Simulation summary

Crystal & Symmetry & Case & Theory & Remark & Result & experimental value \\
\hline
BaCu2O2 & I41/amd & - & optB88-vdW & - & calculated E_gap 1.30 eV & - \\
In2PbMo2O8 & R-3m & - & DFT-r2SCAN & - & mass density 5.595 g/cc; nearest-neighbor distance averaged over all atoms 1.964 angstrom; lattice parameter a 6.073 angstrom; lattice parameter c 21.09 angstrom; average nearest-neighbor distance at the 4-coordinate In site 2.736 angstrom & - \\
TaCo4Ga3 & I4/mmm & - & DFT-PBEsol & - & density of states within about 0.2 eV of the Fermi energy 0.400 states/eV per atom; DOS spin polarization near E_F 35.46 %; maximum site-projected spin moment 0.600 μ_B; magnetocrystalline anisotropy energy (MAE, easy axis positive) 0.034 meV/atom; MAE density (easy axis if positive) 0.449 MJ/m³; element-resolved orbital moment for the most magnetic element 0.022 μ_B & - \\
Pt3In & I4/mmm & - & DFT-HSE06 & - & second-order elastic constant C13 203.4 GPa; second-order elastic constant C33 247.7 GPa; second-order elastic constant C44 74.92 GPa; ν (Hill average) 0.394; polycrystalline longitudinal sound velocity 3.925 km/s; polycrystalline shear wave velocity 1.644 km/s & - \\
Sr2CaMgCl8 & Cmmm & +2% equibiaxial strain in (100), other strain components zero & DFT-HSE06 & - & calculated minimum vertical band gap 6.093 eV; energy relative to the unstrained structure 4.904 meV/atom; avg. in-plane stress (+ = tension) 1.429 GPa & - \\
C6H8P8S8 & C2/m & at 3 GPa & sX-LDA & - & calculated E_gap 0.00 eV & - \\
C22H12S2 & P21 & 2 GPa & SCC-DFTB+LJ (tight binding) & - & m_h* (harmonic average over directions) 4.309 m₀ & - \\
TiVN2 & R-3m & - & SCAN & - & density of states within about 0.2 eV of the Fermi energy 0.530 states/eV per atom; average v_F 4.712 10⁵ m/s & - \\
La6As3PSe2 & C2/m & - & DFT-r2SCAN & - & incompressibility 72 GPa & - \\
Ba2CrNbO6 & Fm-3m & +1.6% uniaxial strain along [111] & DFT-PBEsol & not the ground state & cell volume per atom 12.8 Å³/atom & - \\
ordered PbS0.5Te0.5 & R3m & (0001) biaxial strain, ε = +0.5% & SevenNet-l3i5 (machine-learned potential) & - & energy relative to the unstrained structure 0.281 meV/atom; avg. in-plane stress (+ = tension) 0.289 GPa & - \\
InB3P2Sb2 & Cmm2 & - & DFT-r2SCAN & - & mass density 4.985 g/cc; nearest-neighbor distance averaged over all atoms 2.086 angstrom; lattice parameter a 6.447 angstrom; cell length b 7.493 angstrom; lattice parameter c 6.244 angstrom; average nearest-neighbor distance at the 4-coordinate B site 2.250 angstrom & - \\
NiZnC6N6 & Fm-3m & - & SG4 & - & calculated minimum vertical band gap 3.327 eV & - \\
Sc2GeS4 & Fd-3m & - & DFT-HSE06 & - & calculated E_gap 1.51 eV & - \\
MnFe2Sn3 & Cmmm & - & PET-OMat-S (machine-learned potential) & - & ΔH_f -0.03 eV atom⁻¹ & - \\
MgGeSe2 & P4/mmm & - & DFT-PBEsol & - & calculated E_gap 0.00 eV & - \\
Mg6Rh4ZnCdSi4 & Cm & - & SevenNet-l3i5 (machine-learned potential) & - & ΔH_f -0.47 eV atom⁻¹ & - \\
MnFe4PdPt2 & Pmmm & on the lattice of MnFe4PdNi2 & DFT-PBEsol & doubtful & density of states within about 0.2 eV of the Fermi energy 0.796 states/eV per atom; DOS spin polarization near E_F -28.42 %; maximum site-projected spin moment 2.541 μ_B & - \\
rhombohedral ScCuO2 & - & (0001) biaxial strain, ε = +3% & TPSS & - & energy relative to the unstrained structure 14.54 meV/atom; avg. in-plane stress (+ = tension) 6.081 GPa & - \\
TaAs2 & C2/m & +1% biaxial strain in the (001) plane & DFT-r2SCAN & - & lattice parameter a 9.462 angstrom; cell length b 3.456 angstrom; lattice parameter c 7.795 angstrom; mass density 9.979 g/cc; nearest-neighbor distance averaged over all atoms 2.617 angstrom; shortest Ta nearest-neighbour distance 2.669 angstrom & TaAs2 (C2/m): a = 9.329, b = 3.385, c = 7.753 Å (powder XRD, on the paper's own axes); unstrained TaAs2 (NbAs2 type, C2/m): density 10.34 g/cm³ (X-ray density, X-ray diffraction) \\
NbCr3C4 & Pm-3m & -1% biaxial strain in the (001) plane & PET-OMat-S (machine-learned potential) & - & cell volume per atom 9.4 Å³/atom & - \\
Sc2NbSbO8 & Cmmm & keeping the Sc2BiSbO8 lattice & DFT-PBEsol & - & m_h* (harmonic average over directions) 1.958 m₀; Hill shear modulus 86.72 GPa; VRH Young's modulus 218.9 GPa; ν (Hill average) 0.262; polycrystalline longitudinal sound velocity 7.466 km/s & - \\
TaSiP & P4/nmm & - & DFT-PBEsol & - & calculated E_gap 0.00 eV & - \\
BaTiTe3 & P3m1 & - & DFT-HSE06 & - & calculated minimum vertical band gap 0.879 eV & - \\